DFT results

## cubic ZnTe(110) (F-43m), 17.5 Å film
r2SCAN results
electron affinity: 3.3 eV
experimental value: ZnTe (zincblende, F-43m): electron affinity 3.53 eV (300 K)

## rhombohedral Pb4S2SeTe (R3m), As on the Se site, 1 in 4
r2SCAN results
substitution energy E_sub: 1.7 eV

## orthorhombic NiPtFe2 (Pmmm)
SevenNet-l3i5 (machine-learned potential) results
remark: doubtful: it relaxed to a cell whose proportions differ from the given one's by over 8%
compression modulus: 169 GPa

## Al6As3SbP2 (Cm)
PBEsol results
average volume per atom: 23 A^3/atom

## trigonal AlGa2In3P6 (P3m1)
PET-MAD-S 1.6 (machine-learned potential) results
C44: 33.69 GPa
Poisson's ratio (Hill): 0.273
empirical-model Hv: 5.729 GPa

## orthorhombic NiCoSi2(100) (Pmn21), 4.8 Å film
PBE results
calculated band gap E_g: 0.0 eV

## orthorhombic MoP2 (Cmc21)
PET-MAD-S 1.6 (machine-learned potential) results
average volume per atom: 15 A^3/atom

## triclinic Sn3Se4S2 (P-1)
PBE+D3(BJ) results
formation enthalpy: -0.4 eV per atom

## monoclinic SnTi3Mg2O10 (Cm)
LDA results
formation enthalpy: -3.1 eV per atom

## CdI2-type MgCl2, two-dimensional (2D) nanosheet, 4 layers
r2SCAN+D3(BJ) results
ionization energy: 8.4 eV

## monoclinic SnGeS2(010) (Cm), 5.9 Å film
PBE results
ionization energy: 4.7 eV

## rhombohedral AlGaO3 (R-3)
PW91 results
calculated band gap E_g: 4.4 eV
experimental value: AlGaO3 (alloy, R-3c): band gap 6.45 eV (film, XPS energy-loss onset)

## beta-Li3PO4 (Pmn21), neutral P vacancy defect, 32-atom cell
revPBE+D3(BJ) results
total magnetization of the cell: 5 μ_B
maximum local spin moment: 1.159 μ_B

## monoclinic Mo5W2(100) (C2/m), 9.4 Å film
LDA results
remark: doubtful: it includes the strain energy of another functional's geometry
surface energy σ: 3.9 J/m2

## orthorhombic Zn3MgO4(100) (Imm2), 5.2 Å film
PBEsol results
surface energy σ: 1.2 J/m2

## tetragonal Zn5S4Te (I-4m2)
LDA results
CBM effective mass: 0.15 m0

## alpha-quartz GeO2(0001) (P3221), 5.7 Å film
PBEsol results
surface energy σ: 1.7 J/m2

## monoclinic Al2In2AsP2Sb (Pm)
PBEsol results
formation enthalpy: -0.2 eV per atom

## orthorhombic CuRbBr3(010) (Pbcn), 12.2 Å film
r2SCAN results
remark: not the ground state
electron affinity: 4.8 eV

## monoclinic TiZnAs2S8 (C2), two-dimensional (2D) nanosheet, 2 layers
rev-vdW-DF2 results
cleavage energy: 0.3 J/m2

## orthorhombic NiSi(010) (Pmmn), 11.4 Å film
vdW-DF2 results
density of states within about 0.2 eV of the Fermi energy: 0.343 states/eV per atom

## WMo2Se6 (Cm), S substituting for Se (site 4 of 6), 1 in 18
GFN1-xTB (tight binding) results
calculated largest E_g near the Fermi energy: 1.212 eV
calculated ε(lowest unoccupied) − ε(highest occupied): 1.212 eV

## zinc-blende SiSn
r2SCAN results
polycrystalline shear modulus in the Voigt-Reuss-Hill approximation: 42.37 GPa
Young's modulus (Voigt–Reuss–Hill average): 104.0 GPa
C11: 104.8 GPa
C12: 43.09 GPa
C44: 52.42 GPa
Poisson's ratio (Hill): 0.228

## trigonal SbPbAsO6(11-20) (P312), 10.4 Å film
r2SCAN results
calculated E_g (direct): 3.083 eV

## Mg3ICl5 (P31m), neutral Mg-on-Cl antisite (site 1 of 2), 27-atom cell
rev-vdW-DF2 results
total magnetization of the cell: 0.999 μ_B
maximum local spin moment: 0.052 μ_B

## rhombohedral MnSe (R-3m), neutral interstitial N, 28-atom cell, Mn-rich
PBEsol results
formation energy E_f: 1.4 eV

## orthorhombic Ta2HfGe2Si4(001) (C222), 13.4 Å film
optB86b-vdW results
electron work function: 4.4 eV

## tetragonal MgCaF4 (P4/mmm)
PBE results
remark: doubtful: it includes the strain energy of another functional's geometry
enthalpy of mixing ΔH_mix from the Fm-3m end members CaF2 and MgF2: 42.23 meV/atom

## trigonal WTiC(11-20) (P3m1), 7.5 Å film
LDA results
density of states within about 0.2 eV of the Fermi energy: 0.811 states/eV per atom

## orthorhombic MgSiN2 (Pna21), neutral Si vacancy defect, 32-atom cell
PBEsol results
remark: doubtful: the moment doesn't fit the electron count, so bands are partly filled on this k-mesh
total magnetization of the cell: 3 μ_B
maximum local spin moment: 0.522 μ_B

## rhombohedral CrSiTe3 (R-3), two-dimensional (2D) nanosheet, 1 layer
LDA results
hole effective mass (harmonic mean over directions): 0.279 m0
maximum local spin moment: 3.485 μ_B

## orthorhombic Mo2Ti2CN3(100) (Imm2), 5.7 Å film
PBEsol results
electron work function: 3.8 eV